DFT results

DFT-r2SCAN gives ε-zirconium dihydride (I4/mmm) a cell volume per atom of 9 Å^3/atom. As measured, it has a volume of 9.09 Å³/atom (diffraction). r²SCAN+rVV10 gives SbPO4 (P4/nmm) a ΔE_f of -1.9 eV/atom. DFT-r2SCAN gives TcBaO3 (Pm-3m) a ρ of 7.14 g/cm³, an energy relative to the most stable decomposition products of -69 meV per atom and an atomisation energy per atom of 5.78 eV/atom. r²SCAN+U predicts that WMn2F7 (C2) has a magnetization M of 0.0 μB/atom. r²SCAN+U predicts that KFeO4C (Pnma) has a computed smallest valence-to-conduction band separation at the same k-point of 2.09 eV. DFT-r2SCAN predicts that CaCoCrVSe6 (P1) has a ρ of 5.38 g/cm³, an energy relative to the most stable decomposition products of 75 meV per atom, an atomisation energy per atom of 3.97 eV/atom and a density of states at the Fermi energy of 0.24 per eV per atom. DFT-HSE06 predicts that beta-TeO2 (Pbca) has a computed smallest valence-to-conduction band separation at the same k-point of 3.29 eV. In the lab, it shows an optical gap of 3.7 eV (optical absorption). DFT-r2SCAN gives Au4Ag2Ra (I4/mmm) a ΔE_f of -0.3 eV/atom. DFT-r2SCAN predicts that ZnHfSi2 (P2/m) has a ΔE_f of -0.4 eV/atom. r²SCAN+U+rVV10 gives FeBrCl2 (C2/c) a ΔE_f of -0.9 eV/atom. DFT-r2SCAN gives Zn2NiBa2P3 (P6_3/mmc) (remark: the magnetic order is undecided) a magnetization M of 0.0 μB/atom. DFT-r2SCAN gives AlB3N4 (P-43m) a ΔE_f of -1.1 eV/atom. DFT-PBEsol predicts that SnNiCoSc (F-43m) has a cell volume per atom of 15 Å^3/atom. DFT-r2SCAN gives Th2MnN3 (Immm) a cell volume per atom of 14 Å^3/atom. r²SCAN+rVV10 predicts that antiperovskite SnBa3O has a computed VBM–CBM gap of 0.0 eV. DFT-r2SCAN gives PtAu2ZrO5 (P4mm) a ΔE_f of -1.1 eV/atom.